{"compound": "rubidium barium silver telluride RbBaAg2Te4", "space_group": "I4mm", "method": "r2SCAN+rVV10", "average volume per atom [Å^3/atom]": 31.7}
{"compound": "Na3SbTe3", "space_group": "P213", "system": "(100) surface", "method": "DFT-r2SCAN", "E_surf [J/m²]": 0.22}
{"compound": "Na2MoF6", "space_group": "P-31m", "method": "r2SCAN+U", "calculated smallest direct gap [eV]": 1.92}
{"compound": "hafnium silicon selenide (HfSiSe)", "space_group": "P4/nmm", "method": "the RPA on formation and cohesion (on r2SCAN's orbitals)", "RPA cohesive energy [eV per atom]": 5.43, "random-phase-approximation (RPA) formation energy [eV per atom]": -1.03}
{"compound": "monoclinic ScOF", "space_group": "P21/c", "method": "DFT-HSE06", "calculated electronic band gap [eV]": 6.40}
{"compound": "intermetallic Mg2In", "space_group": "P-62m", "system": "(30-32) facet", "method": "DFT-r2SCAN", "E_surf [J/m²]": 0.64}
{"compound": "cubic magnesium fluorozirconate", "method": "the RPA on the volume (on r2SCAN's orbitals)", "V_RPA [Å^3/atom]": 15.86}
{"compound": "calcium hexafluorophosphate (Ca(PF6)2)", "space_group": "P-4m2", "method": "r2SCAN+rVV10", "ρ_calc [g cm⁻³]": 2.88, "E_hull (compound itself excluded from the hull) [meV per atom]": 21, "cohesive energy Ec [eV per atom]": 4.45}
{"compound": "Fe2GeO4", "space_group": "Fd-3m", "method": "DFT-HSE06", "calculated smallest direct gap [eV]": 2.18, "ρ_calc [g cm⁻³]": 5.53, "E_hull (compound itself excluded from the hull) [meV per atom]": -26, "expt.": "optical gap = 2.3 eV (spinel, single crystal, approximate, optical absorption edge), density = 5.55 g/cm³ (spinel)"}
{"compound": "praseodymium manganese cobalt germanide Pr2Mn3CoGe4", "space_group": "P-4m2", "system": "double counting: fixed, bands: pbesol, kelvin: 600", "method": "PBEsol+DMFT at 600 K with a fixed double counting, paramagnetic", "remark": "4f levels left out; 4f moments left out", "PM-state E_gap (DMFT) [eV]": 0.0, "max. long-lived local moment mz (DMFT, PM phase) [μB]": 2.54, "largest instantaneous local magnetic moment along one axis from DMFT [μB]": 2.985}
{"compound": "intermetallic MnGa2Al6", "space_group": "P-62m", "method": "DFT-r2SCAN", "largest atomic magnetic moment [μB]": 2.82, "magnetisation μ0M [T]": 0.22, "absolute spin polarisation at the Fermi level [%]": 0.00, "FM stabilisation energy against the most favourable competing order [meV per magnetic atom]": 42}
{"compound": "SiSeS", "space_group": "P21/c", "system": "(100) facet", "method": "r2SCAN+rVV10", "E_surf [J/m²]": 0.11}
{"compound": "Ba2ZnTeO6", "space_group": "Fm-3m", "method": "a fit to the RPA's screening (on r2SCAN's bands)", "screening parameter [Å⁻¹]": 1.45}
{"compound": "InTeS", "space_group": "P21/c", "method": "the Wannier-Mott model (on r2SCAN's masses and permittivity)", "remark": "by the Wannier-Mott model", "calculated exciton binding energy Eb accounted for in the optical band gap [eV]": 0.03}
{"compound": "TlNiP3O9", "space_group": "R3", "method": "r2SCAN+U", "ρ_calc [g cm⁻³]": 3.88, "E_hull (compound itself excluded from the hull) [meV per atom]": -11}
{"compound": "calcium titanium tin oxide CaTi2SnO6", "space_group": "Amm2", "method": "DFT-HSE06", "E_form [eV per atom]": -2.82}
{"compound": "hafnium molybdenum phosphide HfMoP", "space_group": "P-62m", "system": "(20-21) facet", "method": "r2SCAN+rVV10", "E_surf [J/m²]": 2.75}
{"compound": "Li2B2S5", "space_group": "Cmcm", "system": "(101) facet", "method": "r2SCAN+rVV10", "E_surf [J/m²]": 0.29}
{"compound": "scandium ruthenium germanide Sc4Ru7Ge6", "space_group": "Im-3m", "method": "DFT (LDA)", "net magnetic moment μ [μB per atom]": 0.00}
{"compound": "copper cadmium aluminum selenide CuCd2AlSe4", "space_group": "Cm", "method": "DFT-r2SCAN", "average volume per atom [Å^3/atom]": 25.1}
{"compound": "aluminium (Al)", "space_group": "P6/mmm", "method": "DFT-r2SCAN", "average volume per atom [Å^3/atom]": 22.3, "expt.": "Al (Fm-3m): volume = 16.60 Å³/atom (diffraction)"}
{"compound": "bismuth niobium oxide BiNb2O6", "space_group": "C2/m", "method": "DFT-r2SCAN", "average volume per atom [Å^3/atom]": 14.2}
{"compound": "Ti2Sn", "space_group": "P63/mmc", "method": "PBEsol+DMFT at 600 K with a fixed double counting, paramagnetic", "PM-state E_gap (DMFT) [eV]": 0.0}
{"compound": "CsCl-type CaHg", "space_group": "Pm-3m", "method": "revTPSS", "ρ_calc [g cm⁻³]": 7.60, "DOS(EF) [per eV per atom]": 0.57}
{"compound": "Fe2ReAl", "space_group": "Fm-3m", "method": "DFT-r2SCAN", "average volume per atom [Å^3/atom]": 12.8}
{"compound": "indium aluminum nitride InAl2N3", "space_group": "Cmc21", "method": "derived from DFT (r2SCAN)", "r²SCAN bandgap before the G₀W₀ correction [eV]": 2.02}
{"compound": "sodium strontium bromide NaSrBr3", "space_group": "R-3", "method": "DFT-r2SCAN", "bulk modulus B0 [GPa]": 19}
{"compound": "silver indium aluminum telluride Ag2InAlTe4", "space_group": "I-4", "method": "r2SCAN+rVV10", "net magnetic moment μ [μB per atom]": 0.00}
{"compound": "lithium thallium chloride Li3TlCl6", "space_group": "R3", "method": "DFT-r2SCAN", "ρ_calc [g cm⁻³]": 3.42, "E_hull (compound itself excluded from the hull) [meV per atom]": 11, "cohesive energy Ec [eV per atom]": 3.04}
{"compound": "indium tin oxide In4Sn3O12", "space_group": "P-1", "method": "r2SCAN+rVV10", "average volume per atom [Å^3/atom]": 12.1}
{"compound": "NaCdAs", "space_group": "Pnma", "method": "r2SCAN+rVV10", "E_form [eV per atom]": -0.51}
{"compound": "Al2CS", "space_group": "I-42d", "method": "r2SCAN+rVV10", "average volume per atom [Å^3/atom]": 15.2}